half-Heusler TaFeSb
functional: HSE06
computed energy gap: 1.6 eV
measured: band gap 0.53 eV (room-temperature FTIR reflectance)

zircon-type BVO
functional: HSE06
HSE06 maximum zone-center phonon frequency without the non-analytical term correction: 904 cm-1
maximum IR mode intensity calculated with HSE06: 3822 km/mol per formula unit
volume-normalised total infrared band strength at the HSE06 level: 101.48 km/mol per Å³
HSE06 intensity of the strongest IR band as a share of the total IR intensity: 44 %
strongest IR-active phonon frequency from the HSE06 hybrid functional: 751 cm-1
measured: highest zone-centre phonon 858 cm⁻¹ (Raman)

YWN$_{2}$ (P-1, triclinic), (01-1) face
functional: r2SCAN+rVV10
E$_{vac}$ − E$_{VBM}$: 2.3 eV

RbPb$_{2}$Sn$_{2}$ (I4/mmm, tetragonal)
functional: r2SCAN+rVV10
computed energy gap: 0.0 eV

cadmium cyanamide (CdCN$_{2}$) (R-3m, rhombohedral)
functional: PBEsol, at 300 K with vibrations
atomic volume at 300 K with phonon contributions (PBEsol): 13.20 Å³ per atom
measured: volume 13.10 Å³/atom (diffraction)

Ge$_{3}$Sb$_{2}$O$_{9}$ (P6$_{3}$/m, hexagonal)
functional: r2SCAN+rVV10, harmonic
r2SCAN frequency of the lowest optical mode at Γ (negative values denote imaginary frequencies): 66 cm-1
r2SCAN wavenumber of the highest optical mode at Γ excluding the non-analytical term: 909 cm-1
ω$_{min}$ at cell-doubling q-points (r2SCAN, negative if imaginary): 7 cm-1
softest unstable phonon frequency calculated with the r2SCAN functional (negative, or 0 if there is none): 0 cm-1
maximum phonon energy ħω_max (r²SCAN): 929 cm-1
r²SCAN mean phonon frequency: 378 cm-1

AgSnTe$_{2}$ (P4/mmm, tetragonal)
functional: r2SCAN
elastic shear modulus: 22 GPa
E-modulus: 58 GPa

AgHg$_{2}$InTe$_{4}$ (I-42m, tetragonal)
functional: r2SCAN
elastic shear modulus: 14 GPa
E-modulus: 37 GPa

BaPdZn3 (Imma)
functional: r2SCAN
ρ: 6.51 g/cc
energy relative to the most stable decomposition products: 32 meV atom⁻¹
cohesive energy of the solid: 2.50 eV per atom
density of states at the Fermi level: 0.54 per eV per atom

GdScO3 (Pnma)
functional: r2SCAN
frequency of the softest optical mode at the Brillouin-zone center: 84 cm-1

CaPd2As (Pnma)
functional: r2SCAN
E$_{form}$: -0.9 eV per atom

AlMoO3 (P21/m)
functional: Boltzmann equation in r2SCAN+U
off-diagonal share of the phonon thermal conductivity at 300 K in an r2SCAN+U BTE calculation: 0.71 %
mean relative phonon linewidth at 300 K (r2SCAN+U): 0.9 %

G-phase Zr$_{6}$Co$_{16}$Ge$_{7}$
functional: Meep, on r2SCAN
193 nm extinction ratio as a wire-grid polarizer: 21.9 dB
WGP transmittance at 193 nm: 28 %

AgCd$_{2}$AlS$_{4}$ (I-42m, tetragonal)
functional: Boltzmann equation in the hybrid HSE06
fractional contribution of the wave-like channel to κ$_{ph}$ at T = 300 K (BTE, HSE06 force constants): 3.09 %
lattice thermal conductivity anisotropy ratio κ$_{max}$/κ$_{min}$ at 300 K (BTE, HSE06): 1.06
LTC in the most thermally resistive direction at 300 K from the phonon Boltzmann equation at the HSE06 level: 2.79 W m⁻¹ K⁻¹
average phonon linewidth-to-frequency ratio at 300 K from the Boltzmann transport equation with HSE06: 2.51 %
average lattice thermal conductivity at 300 K (HSE06): 2.9 W m⁻¹ K⁻¹

Ga$_{2}$TeSe$_{2}$ (I4$_{1}$md, tetragonal), (110) face
functional: r2SCAN+rVV10
γ$_{surf}$: 0.5 J m-2

MnFe5Al6 (C2/m)
functional: r2SCAN
bulk modulus B$_{0}$: 112 GPa

Ge$_{2}$Te$_{3}$ (P-31m, trigonal)
functional: r2SCAN+U+rVV10
4-phonon to total scattering rate ratio τ$_{4ph}$⁻¹/τ$_{tot}$⁻¹ for heat-carrying modes (phonon BTE, r2SCAN+U, 300 K): 6.1 %
phonon mean free path at 50% cumulative lattice thermal conductivity at 300 K (BTE, r2SCAN+U): 30.7 nm
isotope effect (κ$_{pure}$ − κ$_{nat}$)/κ$_{nat}$ on the lattice thermal conductivity at 300 K (r2SCAN+U with dispersion): 0.90 %

Sc$_{3}$BO$_{6}$ (Cmc2$_{1}$, orthorhombic)
functional: r2SCAN
E$_{form}$: -3.5 eV per atom

Li$_{3}$Au$_{13}$ (Amm2, orthorhombic)
functional: r2SCAN with the coupling to phonons
electronic heat capacity coefficient γ$_{el}$ (r2SCAN functional): 13.93 mJ/(mol K²)

AcHf$_{2}$N$_{3}$ (P-3m1, trigonal)
functional: r2SCAN
E$_{form}$: -1.7 eV per atom

Cu6ZnGe (P-6m2)
functional: phonons alone in r2SCAN, at 300 K
electronic mean free path ℓ at T = 300 K from r²SCAN, with any spin–orbit coupling correction included: 14.0 nm
phonon contribution to the electrical resistivity at 300 K at the r2SCAN level, with any spin-orbit coupling (SOC) correction included: 7.04 uOhm cm

Ti$_{2}$ZnN MAX phase
functional: r2SCAN
ρ: 5.59 g/cc
energy relative to the most stable decomposition products: 38 meV atom⁻¹
cohesive energy of the solid: 5.04 eV per atom
density of states at the Fermi level: 0.47 per eV per atom

MgMo$_{2}$O$_{4}$ (Fd-3m, cubic)
functional: r2SCANh
computed energy gap: 2.5 eV

PbB$_{2}$Se$_{4}$ (Pmna, orthorhombic)
functional: HSE06
computed energy gap: 0.6 eV

LiSnN (P6$_{3}$mc, hexagonal)
functional: HSE06+D3
computed minimum direct band gap: 2.31 eV
computed E$_{g}$ (with SOC): 1.26 eV
ρ: 5.51 g/cc
energy relative to the most stable decomposition products: 110 meV atom⁻¹

Bi2Sb2Te3Se3 (R3m)
functional: r2SCAN's bands fitted to HSE06's (with spin-orbit coupling)
SOC-included HSE06 gap of the input bands: 0.18 eV

Sc2Ti2O7 (C2/m)
functional: r2SCAN+U+rVV10
magnetization M: 0.0 μB/atom

InAlTe$_{3}$ (Cc, monoclinic)
functional: r2SCAN
bulk modulus B$_{0}$: 23 GPa

stannite copper magnesium tin selenide
functional: HSE06
computed minimum direct band gap: 1.04 eV
ρ: 5.01 g/cc
energy relative to the most stable decomposition products: -5 meV atom⁻¹
measured: density 5.188 g/cm³ (tetragonal, polycrystal, directly measured)

ErZnAsO (P4/nmm, tetragonal)
functional: PBEsol, with HSE06's band energies
weighted electron mobility μ(m*$_{DOS}$/m$_{e}$)^(3/2): 30 cm²/Vs
mobility of electrons parallel to the crystallographic c axis: 64 cm²/Vs

Nd3ScO6 (R-3)
functional: r2SCAN
E$_{form}$: -3.7 eV per atom

KInCr$_{2}$O$_{8}$ (R-3, rhombohedral)
functional: r2SCAN
bulk modulus B$_{0}$: 25 GPa